Calculated properties

With GFN1-xTB (tight binding), we obtain for monoclinic InGaAlP3 (Cm, monoclinic) a mean atomic volume of 23 Å3/atom.
With HSE06, we obtain for Ga2Te3 (Cc) a mean atomic volume of 32 Å3/atom.
Calculations on CaAu2Ag2 (I4/mmm) with PBEsol yield a mean atomic volume of 21 Å3/atom.
With HSE06, we obtain for cubic strontium hexafluorotitanate (SrTiF6) (Fm-3m, cubic) a mean atomic volume of 20 Å3/atom.
Calculations on orthorhombic Pd3In (Pmmn, orthorhombic) with r2SCAN yield a mean atomic volume of 16 Å3/atom.
With HISS, we obtain for tetragonal ordered ZnSn0.5Si0.5As2 (I-42m, tetragonal) a mean atomic volume of 23 Å3/atom.
Calculations on rhombohedral In3Ga4P6As (R3m, rhombohedral) (-1.5% biaxial strain in the (0001) plane) with MACE-MPA-0+D3(BJ) (machine-learned potential) yield a mean atomic volume of 23 Å3/atom.
With mBEEF, we obtain for WO2 (Fm-3m) (at 10 GPa) a mean atomic volume of 10 Å3/atom. As measured, WO2 (P21/c) at ambient pressure has a volume of 11.09 Å³/atom (diffraction).
With PBEsol, we obtain for RbScMgBr6 (P312) a mean atomic volume of 34 Å3/atom.
With BEEF-vdW, we obtain for trigonal HfNb2C3 (P-3m1, trigonal) a mean atomic volume of 12 Å3/atom.
Calculations on cubic LaNiSb (F-43m, cubic) with PBEsol yield a mean atomic volume of 23 Å3/atom.
Calculations on orthorhombic silicon carbide (SiC) (Pnnm, orthorhombic) with PBEsol yield a mean atomic volume of 11 Å3/atom. Measurements on SiC (27-layer polytype, R3m) find a volume of 10.34 Å³/atom (diffraction).
Calculations on InGaAl2N3Sb (Pm) with OFR2 yield a mean atomic volume of 17 Å3/atom.
Calculations on K6H4IBr (C2/m) with PBEsol yield a mean atomic volume of 28 Å3/atom.
With vdW-DF3-opt1, we obtain for tetragonal La4Au3Li (P4/mmm, tetragonal) a mean atomic volume of 27 Å3/atom.
Calculations on tetragonal Si3CGe2 (I-4m2, tetragonal) (-2.4% uniaxial strain along [110]) with BLYP yield a mean atomic volume of 18 Å3/atom.
With PBEsol, we obtain for wurtzite beryllium sulfide (P6_3mc, hexagonal) (at 4 GPa) a mean atomic volume of 14 Å3/atom.
Calculations on rhombohedral H3OCl (R3m, rhombohedral) with LDA (remark: doubtful: it relaxed to a cell whose proportions differ from the given one's by over 8%) yield a mean atomic volume of 10 Å3/atom.
With PBEsol, we obtain for Al3PSb2 (P3m1) a mean atomic volume of 26 Å3/atom.
Calculations on beta′-molybdenum(VI) oxide (P2_1/c, monoclinic) with HSE06 (remark: doubtful) yield a mean atomic volume of 14 Å3/atom. As measured, it has a volume of 13.18 Å³/atom (diffraction).
With BEEF-vdW, we obtain for PbB2O3F2 (P31m) a mean atomic volume of 11 Å3/atom.
With CHGNet 0.3.0 (machine-learned potential), we obtain for AuCu (Pmma) a mean atomic volume of 15 Å3/atom. In experiments on AuCu (P4/mmm), the volume is 14.39 Å³/atom (diffraction).
Calculations on AcZn2PAsN3 (Cm) with r2SCAN yield a mean atomic volume of 16 Å3/atom.
Calculations on BeZnSnSiAs4 (I-4) with HSE06 yield a mean atomic volume of 22 Å3/atom.
Calculations on trigonal GeSiC (P3m1, trigonal) (at 3 GPa) with GFN1-xTB (tight binding) yield a mean atomic volume of 15 Å3/atom.
Calculations on W4SiGe7 (Imm2) with r2SCAN yield a mean atomic volume of 15 Å3/atom.
Calculations on orthorhombic ordered Sn0.5Ge0.4Si0.1 (Imm2, orthorhombic) with HSE06 yield a mean atomic volume of 28 Å3/atom.
With HSE06, we obtain for hexagonal HfMnGe (P-62m, hexagonal) a mean atomic volume of 17 Å3/atom.
With WC, we obtain for LaInSeS (Pm) a mean atomic volume of 25 Å3/atom.
With r2SCAN, we obtain for monoclinic TlAuI2 (C2/m, monoclinic) (-1% uniaxial strain along [001]) a mean atomic volume of 42 Å3/atom.
With PBEsol, we obtain for Sr2Cr3As2O2 (I-4m2) (-2% biaxial strain in the (001) plane) a mean atomic volume of 16 Å3/atom.
Calculations on tetragonal Ba2MgAl7 (P-4m2, tetragonal) with SevenNet-0 (machine-learned potential) yield a mean atomic volume of 25 Å3/atom.